Computed values

Formula & Symmetry & System & Theory & Result & experimental value \\
\hline
Sr5La3Ru4Ta4O24 & P1, no. 1 & - & r²SCAN & energy of formation -2.84 eV per atom & - \\
LiMg2AlTe4 & I-4, no. 82 & - & r²SCAN & energy of formation -0.95 eV per atom & - \\
Cu2ZrSe3 & C2/m, no. 12 & - & HSE06 & calculated least direct gap 1.32 eV & - \\
TlGaCl6 & P-1, no. 2 & - & r2SCAN+rVV10 & volume 25.8 Å³ per atom & - \\
Sr3HgSnS4F4 & C2221 & (100) surface & r²SCAN & surface energy 0.21 J/m² & - \\
phenacite-type Li2WO4 & - & - & r²SCAN & volume 13.5 Å³ per atom & volume = 13.61 Å³/atom (diffraction) \\
Ir2Ga2Ge & Pbcn, no. 60 & - & r²SCAN & volume 15.5 Å³ per atom & - \\
RuW17S36 & Amm2, no. 38 & - & r2SCAN+rVV10 & bulk modulus 59 GPa & - \\
Sn3I4Br2 & Fdd2, no. 43 & - & HSE06 & calculated least direct gap 2.54 eV & - \\
Ca11Si4O19 & Cm, no. 8 & - & r²SCAN & volume 14.1 Å³ per atom & - \\
MgTiPt2Sb2 & I-42d, no. 122 & - & r2SCAN+rVV10 & density 9.73 g/cm³; energy above competing phases -87 meV/atom; cohesive energy 4.98 eV/atom & - \\
Ca3MoO6 & R-3, no. 148 & - & r2SCAN+U & bulk modulus 117 GPa & - \\
cubic KBiO3 & Pn-3, no. 201 & - & r²SCAN & shear modulus 32 GPa; Young's modulus 82 GPa & - \\
RaSc8As4Se6 & P2/m, no. 10 & - & r²SCAN & volume 23.9 Å³ per atom & - \\
CaFe2Sb2(PO4)6 & R-3, no. 148 & - & r2SCAN+U & density 3.61 g/cm³; energy above competing phases -18 meV/atom & - \\
W7S30 & P1 & - & HSE06+D3 & net moment 0.00 μB per atom & - \\
Bi2O3 & Fd-3m, no. 227 & - & r2SCAN+rVV10 & volume 17.5 Å³ per atom & Bi2O3 (P-421c): volume = 16.88 Å³/atom (diffraction) \\
Hf16Ni31Al16Pb & I-4m2 & - & r²SCAN & net moment 0.00 μB per atom & - \\
ZrGaAlGe & I-4m2, no. 119 & (1 1 4) surface & r²SCAN & surface energy 1.09 J/m² & - \\
Sc5Zr2Ta3Os10 & C2/m & (110) surface & r²SCAN & surface energy 2.94 J/m² & - \\
Ra2CdO3 & Immm & - & HSE06 & calculated least direct gap 1.81 eV; calculated band gap with spin-orbit coupling 1.55 eV & - \\
Mg2CdBe2Te5 & Cc, no. 9 & - & HSE06 & calculated least direct gap 3.12 eV; calculated band gap with spin-orbit coupling 2.83 eV & - \\
Ca4GdO4N & I4/m, no. 87 & - & r²SCAN & volume 14.2 Å³ per atom & - \\
InVO4 & P-1, no. 2 & - & r²SCAN & density 5.61 g/cm³; cohesive energy 5.30 eV/atom & InVO4 (phase not stated): density = 4.61 g/cm³ (crystalline phase) \\
LiNb4O8 & P-1, no. 2 & - & r²SCAN & volume 11.1 Å³ per atom & - \\
BaCuScSe3 & Cmcm, no. 63 & - & r²SCAN & volume 24.1 Å³ per atom & - \\
CsTa3O6 & P63/mcm, no. 193 & - & r²SCAN & bulk modulus 83 GPa & - \\
Pd2GaSn3 & R-3m, no. 166 & (10-17) surface & r²SCAN & surface energy 0.67 J/m² & - \\
Nb3ReAu2 & P2/m, no. 10 & - & r²SCAN & bulk modulus 195 GPa & - \\
Na3BO3 & P21/c & - & a fit to the RPA's screening (on r2SCAN's bands) & inverse range of the screening 1.33 Å⁻¹ & - \\
Cs2Ge2O3 & I213, no. 199 & - & HSE06 & calculated least direct gap 2.41 eV & - \\
Zn2InGaAl2Sn2N8 & Pc & - & HSE06 & calculated band gap 2.35 eV & - \\